Crystal, Symmetry, Method, Volume [Å³ per atom], measured
Ba3PN, No. 194, r²SCAN+rVV10, 28.9, -
SrEuH2Cl2, No. 99, r2SCAN meta-GGA, 19.1, -
Nb2V3Mo6, No. 12, r2SCAN meta-GGA, 15.4, -
KHgRuBr6, No. 149, r²SCAN+rVV10, 31.9, -
Li2Sr4Cd3P6, No. 63, r2SCAN meta-GGA, 22.7, -
Rb2MgTe2, No. 72, r²SCAN+rVV10, 40.2, -
Mg2RhPd, No. 123, r2SCAN meta-GGA, 15.2, -
Na2UGeO6, No. 84, r2SCAN meta-GGA, 14.0, -
TaCo2Cu, No. 139, r2SCAN meta-GGA, 12.6, -
ZnP3, No. 59, r2SCAN meta-GGA, 18.5, -
UMo6S8, No. 148, r2SCAN meta-GGA, 18.3, -
TiCo6Ga5, Cmmm, r2SCAN meta-GGA, 11.9, -
Nd2ScCrO6, P21/c, r²SCAN+U, 12.3, -
Sb4AsTe7, No. 164, r²SCAN+rVV10, 31.5, -
Ba2PN3, Cmcm, r2SCAN meta-GGA, 17.3, -
Tl3MgCl5, No. 140, r²SCAN+rVV10, 27.7, -
Bi3Mn2Sb3O14, No. 166, r²SCAN+U, 13.0, -
LaNiSb3, No. 57, r2SCAN meta-GGA, 25.0, "volume 24.38 Å³/atom (298 K, diffraction)"
Zr2AgGa, No. 225, r2SCAN meta-GGA, 19.4, -
TiPt, No. 63, r2SCAN meta-GGA, 16.1, TiPt (Pm-3m): volume 16.26 Å³/atom (diffraction)
CaMgAsBr, No. 166, r²SCAN+rVV10, 26.6, -
RbMn(SeO4)2, No. 2, r2SCAN meta-GGA, 15.6, -
Rb3Sb2Br9, P-3m1, r²SCAN+rVV10, 35.5, volume 37.89 Å³/atom (diffraction)
CaIrSn, P4/nmm, r2SCAN meta-GGA, 23.1, -